First-principles data

Li5ReN4 in Pmmn, (011) surface by r2SCAN+rVV10 -> specific surface energy 0.89 J/m²
Pb3SnTe4 in P4/mmm by hybrid DFT (HSE06) -> theoretical minimum direct band gap 0.65 eV
monoclinic In2Te3 (indium telluride) in Cc, No. 9 by r2SCAN+rVV10 -> bulk elastic modulus 25 GPa
ScCrAsO6 in Cc by Boltzmann equation in r2SCAN+U -> relative contribution of phonon coherences to the lattice thermal conductivity at 300 K (BTE, r2SCAN+U) 4.04 %, mean phonon Γ/ω (r2SCAN+U, 300 K) 1.2 %
BaAu2P4 in Fddd by strained cells' stresses (r2SCAN) -> longitudinal modulus used as AMSET input 67 GPa
cubic Y4PtAl intermetallic in F-43m, No. 216, (1 1 1) surface by DFT (r2SCAN) -> specific surface energy 1.16 J/m²
orthorhombic Nd2Rh3Al9 intermetallic in Cmcm, No. 63 by DFT-PBEsol -> Hubbard-I promotion energy of an f electron into empty conduction states 4.3 eV
cubic Mg3CdS4 (magnesium cadmium sulfide) in P-43m, No. 215 by HSEsol -> theoretical band gap E_g 3.73 eV
Chevrel-phase Mo3Te4 by r2SCAN+rVV10 -> mean atomic volume 25.6 Å3/atom [observed: volume 24.94 Å³/atom (293 K, diffraction)]
Cu2BeGeTe4 in I-4 by r2SCAN+rVV10 -> magnetization M 0.00 μB/atom
tetragonal ZrCu4Si2 (zirconium copper silicide) in P42/mnm, No. 136 by revTPSS -> D_calc 7.21 g/cm3, density of states at the Fermi energy 0.35 per eV per atom
orthorhombic Zr3AlO (zirconium aluminum oxide) in Cmcm, No. 63 by r2SCAN+rVV10 -> D_calc 6.14 g/cm3, formation energy with respect to competing phases 3 meV per atom, energy of cohesion 6.33 eV atom⁻¹, density of states at the Fermi energy 0.48 per eV per atom
trigonal SrAl2H2 (strontium aluminum hydride) in P-3m1, No. 164 by DFT (r2SCAN) -> bulk elastic modulus 45 GPa
fluoborite (Mg3(BO3)F3), (11-21) surface by DFT (r2SCAN) -> specific surface energy 1.04 J/m²
Mg2Al2Se4S in P-3m1 by rev-vdW-DF2 -> mean atomic volume 22.7 Å3/atom
orthorhombic La3Ni2Si3 (lanthanum nickel silicide) in Cmcm, No. 63 by DFT (r2SCAN) -> mean atomic volume 21.9 Å3/atom
rhombohedral Ca2Hf7O16 (calcium hafnium oxide) in R-3, No. 148, gap: HSE06, wavelength: 589, thickness: 500 by DFT (r2SCAN) -> theoretical Kane energy at the minimum direct band gap 0.00 eV
trigonal TiV6Mo5 intermetallic in P3m1, No. 156 by DFT (r2SCAN) -> formation enthalpy -0.08 eV atom⁻¹
trigonal NdHf2N3 (neodymium hafnium nitride) in P-3m1, No. 164 by DFT (r2SCAN) (remark: 4f moments left out) -> magnetization M 0.00 μB/atom
tetragonal CuZn2GaTe4 (copper zinc gallium telluride) in I-42m, No. 121 by Boltzmann equation in the hybrid HSE06 -> off-diagonal fraction κ_OD/κ_L at 300 K from phonon Boltzmann transport at the HSE06 level 1.00 %, anisotropy factor κ_lat(max)/κ_lat(min) at T = 300 K from the BTE with the HSE06 hybrid functional 1.05, lattice thermal conductivity along the least conductive direction at 300 K (BTE, HSE06) 10.40 W/m-K, average fractional linewidth Γ/ω at T = 300 K from the HSE06 phonon BTE 1.10 %, direction-averaged lattice thermal conductivity κ_lat at 300 K from the HSE06 phonon BTE 10.57 W/m-K, HSE06 mean lattice thermal conductivity κ_lat at 300 K including boundary scattering in 20 nm grains 2.19 W/m-K
tetragonal PdTe (palladium telluride) in P42/mmc, No. 131 by hybrid DFT (HSE06) -> theoretical band gap E_g 0.00 eV [observed: PdTe (NiAs type, P63/mmc): band gap 0 eV (a metal, no gap)]
tetragonal MgHgS2 (magnesium mercury sulfide) in P-4m2, No. 115 by strained cells' levels (r2SCAN, without spin-orbit coupling) -> valence-band deformation potential 1.4 eV
cubic Zn4TeS3 in P-43m, No. 215 by hybrid DFT (HSE06) -> formation enthalpy -0.83 eV atom⁻¹
monoclinic Mg3TeSe2 in C2/c, No. 15 by evGW0 from r2SCAN -> evGW0 direct band gap 2.75 eV